Simulation summary

With r²SCANh, we obtain for fcc Ir (space group Fm-3m) a lattice constant a of 3.831 Å. In the lab, it shows a = 3.839 Å (fcc, synthetic). With revPBE+D3, we obtain for Pt$_{2}$B (space group P6$_{3}$/mmc) a lattice constant a of 2.884 Å and a lattice constant c of 10.312 Å. Calculations on YbAgGe (space group P-62m) with PBE+D3 yield a lattice constant a of 7.045 Å and a lattice constant c of 4.212 Å. Experiment gives YbAgGe (P-62m) a = 7.05, c = 4.14 Å (ZrNiAl type, 298 K). Calculations on BaSrTi2O6 (space group Fm-3m) with LAK yield a lattice constant a of 7.967 Å. With MS2, we obtain for LiBa$_{4}$Ga$_{5}$Se$_{12}$ (space group P-42$_{1}$c) a lattice constant a of 13.703 Å and a lattice constant c of 6.531 Å. Measurements on LiBa4Ga5Se12 (P-421c) find a = 13.591, c = 6.515 Å (93 K, diffraction). With revTPSS, we obtain for bcc Ba a lattice constant a of 4.977 Å. In the lab, it shows a = 5.02 Å (bcc). With r2SCAN, we obtain for YAG (Y$_{3}$Al$_{5}$O$_{12}$) (space group Ia-3d) a lattice constant a of 12.009 Å. Experimentally, Y3Al5O12 (Ia-3d) has a = 12.01 Å. Calculations on α-Zn$_{2}$SiO$_{4}$ with vdW-DF3-opt2 yield a lattice constant a of 14.008 Å and a lattice constant c of 9.338 Å. When Zn2SiO4 (R-3) is measured, a = 13.971, c = 9.334 Å (willemite). With PBEsol, we obtain for Sr$_{2}$Nb$_{2}$O$_{7}$ (space group Cmc2$_{1}$) a lattice constant a of 3.949 Å, a lattice constant b of 26.834 Å and a lattice constant c of 5.687 Å. When Sr2Nb2O7 (Cmc21) is measured, a = 3.933, b = 26.726, c = 5.683 Å (on the paper's own axes). Calculations on farringtonite (Mg$_{3}$(PO$_{4}$)$_{2}$) with revPBE+D3 yield a lattice constant a of 5.120 Å, a lattice constant b of 8.239 Å, a lattice constant c of 8.864 Å and a cell angle β of 121.84 degrees. In experiments on it, a = 5.075, b = 8.236, c = 8.831 Å (powder XRD, on the paper's own axes). Calculations on Ni$_{4}$B$_{3}$ (space group Pnma) with r²SCAN0 yield a lattice constant a of 11.768 Å, a lattice constant b of 2.948 Å and a lattice constant c of 6.455 Å. Experimentally, it has a = 11.954, b = 2.982, c = 6.568 Å (diffraction, on the paper's own axes). Calculations on Re$_{3}$B (space group Cmcm) with vdW-DF-cx yield a lattice constant a of 2.888 Å, a lattice constant b of 9.353 Å and a lattice constant c of 7.281 Å. Experiment gives it a = 2.89, b = 9.313, c = 7.258 Å (diffraction, on the paper's own axes). With HSEsol, we obtain for columbite-type CaNb$_{2}$O$_{6}$ a lattice constant a of 14.889 Å, a lattice constant b of 5.722 Å and a lattice constant c of 5.166 Å. In experiments on it, a = 14.926, b = 5.752, c = 5.204 Å (diffraction, on the paper's own axes). With r²SCAN+D4, we obtain for bytízite (Cu$_{3}$SbSe$_{3}$) a lattice constant a of 7.978 Å, a lattice constant b of 10.569 Å and a lattice constant c of 6.761 Å. Experiment gives Cu3SbSe3 (Pnma) a = 7.987, b = 10.614, c = 6.837 Å (diffraction, on the paper's own axes). With r²SCAN+rVV10, we obtain for pyrochlore Y$_{2}$Ti$_{2}$O$_{7}$ a lattice constant a of 10.072 Å. Experiment gives Y2Ti2O7 (Fd-3m) a = 10.09 Å (pyrochlore, X-ray diffraction). With optB88-vdW, we obtain for Cs$_{2}$HgCl$_{4}$ (space group Pnma) a lattice constant a of 9.926 Å, a lattice constant b of 7.476 Å and a lattice constant c of 13.172 Å. Experiment gives it a = 9.814, b = 7.602, c = 13.42 Å (295 K, diffraction, on the paper's own axes). Calculations on pyrochlore Sn$_{2}$Ta$_{2}$O$_{7}$ with HSE06 yield a lattice constant a of 10.625 Å. Experimentally, it has a = 10.57 Å (sukulaite). Calculations on ZrGeO$_{4}$ (space group I4$_{1}$/a) with BEEF-vdW yield a lattice constant a of 4.921 Å and a lattice constant c of 10.753 Å. Experimentally, it has a = 4.866, c = 10.55 Å (X-ray diffraction). Calculations on MgBr$_{2}$ (space group P-3m1) with HSE06 yield a lattice constant a of 3.854 Å and a lattice constant c of 7.181 Å. Measurements on it find a = 3.81, c = 6.26 Å (powder X-ray diffraction). Calculations on chalcopyrite AgGaS2 (space group I-42d) with rev-vdW-DF2 yield a lattice constant a of 5.754 Å and a lattice constant c of 10.478 Å. When AgGaS2 (I-42d) is measured, a = 5.754, c = 10.3 Å (chalcopyrite). With vdW-DF-cx, we obtain for L21 Ni$_{2}$TiGa a lattice constant a of 5.825 Å. Experimentally, it has a = 5.88 Å (diffraction). Calculations on Magnéli phase V$_{5}$O$_{9}$ with LAK yield a lattice constant a of 5.536 Å, a lattice constant b of 7.010 Å, a lattice constant c of 8.454 Å, a cell angle α of 70.31 degrees, a cell angle β of 74.85 degrees and a cell angle γ of 71.50 degrees. In experiments on V5O9 (P-1), a = 5.47 Å (four-circle X-ray diffraction, on the paper's own axes). Calculations on EuGa$_{2}$Se$_{4}$ (space group Fddd) with r²SCAN0 yield a lattice constant a of 12.774 Å, a lattice constant b of 21.417 Å and a lattice constant c of 21.792 Å. Measurements on it find a = 12.736, b = 21.336, c = 21.579 Å (diffraction, on the paper's own axes). Calculations on La$_{10}$OSe$_{14}$ (space group I4$_{1}$/acd) with BEEF-vdW yield a lattice constant a of 16.094 Å and a lattice constant c of 21.314 Å. Measurements on La10OSe14 (I41/acd) find a = 15.888, c = 21.014 Å (153 K, diffraction).